Calculated properties

[r2SCAN] tetragonal TiNb2Mo2Tc2 in No. 139: volume = 15.8 Å³/atom
[r2SCAN] rhombohedral Mn9Al in No. 166: volume = 14.8 Å³/atom
[r2SCAN] MgO in P3m1: volume = 9.6 Å³/atom; vs lab value: MgO (Fm-3m): volume 9.34 Å³/atom (300 K, diffraction)
[r2SCAN] rhombohedral PrAlO3: volume = 10.7 Å³/atom; vs lab value: volume 10.78 Å³/atom (diffraction)
[r2SCAN] trigonal HfB2O5 in No. 152: volume = 8.3 Å³/atom
[r2SCAN] tetragonal CaNiGa3 in No. 107: volume = 17.9 Å³/atom
[r2SCAN+U] orthorhombic Ge2VO6 in No. 65: volume = 9.5 Å³/atom
[HSE06] β-HfMo2O8: volume = 13.0 Å³/atom
[HSE06] Sr4Ga6O12(O2) in R3: volume = 16.9 Å³/atom
[r2SCAN] triclinic CaLa4CeNb6O24 in No. 2: volume = 13.6 Å³/atom
[r2SCAN] orthorhombic Fe5Al6 in No. 71: volume = 13.2 Å³/atom
[r2SCAN] monoclinic AgPd7O12 in No. 10: volume = 11.4 Å³/atom
[HSE06] orthorhombic LiCa4AgAs2Se2 in No. 59: volume = 23.7 Å³/atom
[r2SCAN] tetragonal SrLaSc3RuSn2 in No. 123: volume = 26.9 Å³/atom
[r2SCAN+rVV10] monoclinic PbSeO4 in No. 15: volume = 14.1 Å³/atom; vs lab value: PbSeO4 (Pnma): volume 14.37 Å³/atom (diffraction)
[r2SCAN+rVV10] tetragonal Sr3PbSe4 in No. 139: volume = 30.1 Å³/atom